At the DFT (PBE) level, the (11-20) surface plane of nickel zinc indium antimonide (NiZnInSb) (P3m1) (6.4 Å film) shows a mean nearest-neighbor separation of 2.551 Å, a slab thickness d between the centres of the outermost atoms of 4.561 Å and a separation of the closest pair of atoms of 2.457 Å.
According to DFT (PBE), rock salt AlN has an average volume per atom of 8.5 Å3/atom. Experimentally, AlN (P63mc) has a volume of 10.43 Å³/atom (diffraction).
According to DFT (PBE), the (110) surface plane of NbHfCN (P4/mmm) (11.2 Å film) has a surface formation energy of 1.45 J/m².
At the SevenNet-0 (machine-learned potential) level, the (100) surface plane of SrSbBr (Fdd2) (3.7 Å film) (remark: doubtful: the cells may differ in a second way, such as a distortion that only some of them made, so their differences needn't come from the stated change) shows a surface formation energy of -0.15 J/m².
At the vdW-DF-C09 level, a (100)-oriented film of vanadium oxide (VO$_2$) (about 11 Å thick, with Se for the outermost O) shows an electronic density of states near the Fermi level (within about 0.2 eV) of 0.469 states/eV per atom, a spin polarization near the Fermi level of 81.95 % and a highest spin magnetic moment among all atomic sites of 1.281 μ_B.
At the DFT (PBE) level, the (111) surface plane of L12-ordered CuAu$_3$ (4.6 Å film) (remark: doubtful: it includes the strain energy of another functional's geometry) shows a surface formation energy of 0.72 J/m².
At the AM05 level, tungsten ruthenium oxide (WRuO$_4$) (P-42$_1$m) shows an electronic density of states near the Fermi level (within about 0.4 eV) of 0.300 states/eV per atom.
According to DFT-LDA, F$_\text{O}$ (site 1 of 6) in ordered Ga$_{0.5}$Al$_{1.5}$O$_3$ (Cm) (1 in 18) (remark: doubtful: it includes the strain energy of another functional's geometry) has a substitution energy of 2.19 eV.